Ag2GeHgSSe3 (Cm), +0.5% biaxial strain parallel to (001) by GGA-PBEsol -> lowest optical phonon at the zone centre (negative if imaginary) 20.45 cm⁻¹
wurtz-stannite Ag2CdS4Si, -0.8% biaxial strain parallel to (010) by PET-OMAD-S+D3(BJ) (machine-learned potential) -> lowest optical phonon at the zone centre (negative if imaginary) 29.76 cm⁻¹
Rb3SbTe3 (R3m) by r²SCAN -> lowest optical phonon at the zone centre (negative if imaginary) 38.23 cm⁻¹
BaV2PdO8 (P-3) by r²SCAN -> lowest optical phonon at the zone centre (negative if imaginary) 78.53 cm⁻¹, mean electronic relative permittivity 5.235, long-wavelength refractive index (mean over directions) 2.288, birefringence (extraordinary less ordinary index) -0.264
Au2GeS2Se2Sr (C2) by GGA-PBEsol -> lowest optical phonon at the zone centre (negative if imaginary) 31.00 cm⁻¹
Cu5La (F-43m) by GGA-PBEsol -> lowest optical phonon at the zone centre (negative if imaginary) 88.81 cm⁻¹, electron-phonon coupling constant λ 0.287, electrons' mean free path at 300 K 7.885 nm
GeS2Zn (P3m1), lattice fixed to that of ZnGeSe2 by rev-vdW-DF2 -> lowest optical phonon at the zone centre (negative if imaginary) 40.54 cm⁻¹
CaRh2GaSi (I4mm), at 5 GPa by r²SCAN -> lowest optical phonon at the zone centre (negative if imaginary) 162.7 cm⁻¹
Zr2Cu3In2 (R-3m) by SevenNet-l3i5 (machine-learned potential) -> lowest optical phonon at the zone centre (negative if imaginary) 64.06 cm⁻¹
H6LuNaRu (F-43m) by SevenNet-l3i5+D3(BJ) (machine-learned potential) -> lowest optical phonon at the zone centre (negative if imaginary) 98.65 cm⁻¹
IrO4Pd (Cmmm), under biaxial strain of +2.25% in the (001) plane, other dimensions fixed by GGA-PBEsol (remark: doubtful) -> lowest optical phonon at the zone centre (negative if imaginary) -87.53 cm⁻¹
scandium monogermanide (Cmcm) by MACE-MPA-0 (machine-learned potential) -> lowest optical phonon at the zone centre (negative if imaginary) 110.8 cm⁻¹
SrRhZn (P4/nmm) by GGA-PBEsol -> lowest optical phonon at the zone centre (negative if imaginary) 78.77 cm⁻¹, resistivity from phonons at 300 K (in the basal plane) 12.04 μΩ cm, resistivity from phonons at 300 K (along c) 52.41 μΩ cm, electron-phonon coupling constant λ 0.265, electrons' mean free path at 300 K 10.61 nm
chalcopyrite CdGeP2 (I-42d), -1.5% uniaxial strain along [001] by optB88-vdW -> lowest optical phonon at the zone centre (negative if imaginary) 59.53 cm⁻¹
titanium (P6/mmm), [1-100] axis strained uniaxially by -1.2% by spline MEAM (force field) -> lowest optical phonon at the zone centre (negative if imaginary) 136.5 cm⁻¹
NaCl-type scandium monoselenide, -1% biaxial strain parallel to (001) by GGA-PBEsol -> lowest optical phonon at the zone centre (negative if imaginary) 241.3 cm⁻¹
S4TaW2 (C2/m) by r²SCAN -> lowest optical phonon at the zone centre (negative if imaginary) 118.0 cm⁻¹
In3NbTe2 (I4/mmm) by MACE-MPA-0 (machine-learned potential) (remark: doubtful: it relaxed to a cell whose proportions differ from the given one's by over 8%) -> lowest optical phonon at the zone centre (negative if imaginary) -59.21 cm⁻¹
Fe7Pt (Im-3m), lattice fixed to that of Fe7Ni by SevenNet-0 (machine-learned potential) -> lowest optical phonon at the zone centre (negative if imaginary) -76.73 cm⁻¹
H3IO (R3m) by r2SCAN+D3(BJ) -> lowest optical phonon at the zone centre (negative if imaginary) 150.7 cm⁻¹
NbCoMo4 (Cmm2), +0.8% biaxial strain in the (001) plane by r²SCAN -> lowest optical phonon at the zone centre (negative if imaginary) -40.05 cm⁻¹
rock-salt baria, -1% biaxial strain parallel to (001) by r²SCAN -> lowest optical phonon at the zone centre (negative if imaginary) 72.33 cm⁻¹, mean lattice thermal conductivity at 300 K 3.918 W/(m K), lattice thermal conductivity across the c axis at 300 K 3.995 W/(m K), lattice thermal conductivity along the c axis at 300 K 3.763 W/(m K), mean lattice thermal conductivity at 300 K with a single isotope of each element 3.925 W/(m K) [expt.: unstrained BaO (Fm-3m): thermal conductivity 2.3 W/(m K) (300 K), thermal conductivity 3 W/(m K) (ceramic, 298 K)]
Ca4Ru (Pm-3m) by PET-OMat-S (machine-learned potential) -> lowest optical phonon at the zone centre (negative if imaginary) 29.01 cm⁻¹
Ba2CoNZn (P4/mmm) by SevenNet-l3i5 (machine-learned potential) -> lowest optical phonon at the zone centre (negative if imaginary) 44.24 cm⁻¹